Simulation summary

| formula | space group | system | theory | remark | result | experimental value |
|---|---|---|---|---|---|---|
| ordered SnS1.5Te0.5 | P3m1 | Bi substitutional on Te, 1/4 substitution | AM05 | - | density of states within about 0.4 eV of the Fermi level 0.280 states/eV per atom | - |
| ZrTiO4 | Pc | (010) surface, 14.9 Å film | HSE06 | - | electron affinity 3.50 eV | - |
| tin sulfide SnS | Pnma | (010)-oriented surface, 4.0 Å thick layer | r²SCAN | - | electron affinity 3.84 eV | SnS (Pnma): electron affinity 3.65 eV (single crystal, 300 K, XPS and IPES) |
| yttrium scandium gallium nitride Y3Sc2GaN6 | P3m1 | neutral Ga-on-Sc antisite defect (site 1 of 2), 36-atom supercell, referenced to the pure elements | PBEsol | - | formation energy 4.30 eV | - |
| C2NbSi(11-20) surface | P6_3mc | 6.4 Å thick layer | PBEsol | - | electron affinity 3.70 eV | - |
| AlAsGaIn2Sb3 | Amm2 | Si substitutional on Ga, 1/4 substitution | PBEsol | - | substitution energy 1.13 eV | - |
| Mn3Sn | P63/mmc | (0001) surface, 4.2 Å film | r²SCAN+rVV10 | - | magnetic moment 2.66 μB per atom | - |
| GeAsSe | - | neutral Se vacancy in a sheet, 24-atom cell | r²SCAN | doubtful | electron affinity 4.36 eV | - |
| niobium tungsten silicide NbWSi4 | C2/m | - | PET-MAD-S 1.6 (machine-learned potential) | - | bulk modulus 175 GPa | - |
| La2PtAuAl6 | Cm | (010) surface, 6.5 Å film | PBEsol | doubtful | density of states within about 0.2 eV of the Fermi level 0.678 states/eV per atom | - |
| gallium arsenide GaAs | - | - | PBEsol | - | volume 22.7 Å³ per atom | volume 22.59 Å³/atom (diffraction) |
| iron nickel boride Fe3NiB2 | Fmm2 | - | LDA | - | density of states within about 0.4 eV of the Fermi level 0.684 states/eV per atom; spin polarisation near the Fermi level -22.54 %; largest spin moment on one atom 2.155 μB | - |
| ordered Ge0.1Si0.9 | R3m | - | PET-MAD-S 1.6 (machine-learned potential) | - | elastic constant C44 48.89 GPa | - |
| indium tantalum oxide InTaO4 | Cmc2_1 | - | r²SCAN | - | volume 13.0 Å³ per atom | InTaO4 (P2/c): volume 11.98 Å³/atom (diffraction) |
| FeH4MnO4 | P2/m | Ga substitutional on Mn, 1/4 substitution | rVV10 | not the ground state | substitution energy 0.33 eV | - |
| gallium oxide Ga2O3 | R-3 | (11-20)-oriented surface, 5.1 Å thick layer | PBE+D3 | - | calculated smallest direct gap 2.188 eV | bulk Ga2O3 (β, C2/m): smallest direct gap 4.9 eV (ARPES) |
| vanadium tungsten germanide V2WGe6 | C222 | - | PET-OMAD-S (machine-learned potential) | - | formation energy -0.18 eV per atom | - |
| NbAs | I41md | (100) surface, 6.9 Å film | rev-vdW-DF2 | doubtful: it includes the strain energy of another functional's geometry | surface energy 2.40 J/m² | - |
| MgZnSe2 | P3m1 | - | PBE | - | hole mass (harmonic mean over directions) 0.337 m_e | - |
| TiNbC2 | R-3m | (10-10) surface, 5.4 Å film | PBEsol | - | density of states within about 0.2 eV of the Fermi level 0.632 states/eV per atom | - |
| MoReS2Se2 | Cm | 2D sheet, 1 ML | optB88-vdW | - | calculated band gap 0.00 eV | - |
| ordered Al0.5In0.5N | P-4m2 | - | PBEsol | - | density 5.521 g/cm³; mean distance to the nearest neighbour 1.975 Å; mean distance from In to its 4 nearest neighbours 2.140 Å; mean distance from Al to its 4 nearest neighbours 1.920 Å | - |
| GaIn2Sb3Se6Te3 | - | 2D sheet | LDA | doubtful | electron affinity 4.43 eV | - |
| GeN4O2Si2Ti | P1 | - | PBE | - | calculated widest gap near the Fermi level 2.590 eV; calculated gap between filled and empty levels 2.590 eV | - |